Calculated properties

formula	space group	functional	density [g/cm3]	mean nearest-neighbour (NN) spacing [Å]	cell length a [Å]	unit-cell edge length c [Å]	mean bond length between the Pt site and its 6 nearest neighbours [Å]	experiment
mitrofanovite Pt3Te4	R-3m	rev-vdW-DF2	10.97	2.730	3.950	36.82	2.759	a = 3.99, c = 35.4 Å (trigonal layered mitrofanovite, single crystal, hexagonal setting, synchrotron X-ray diffraction)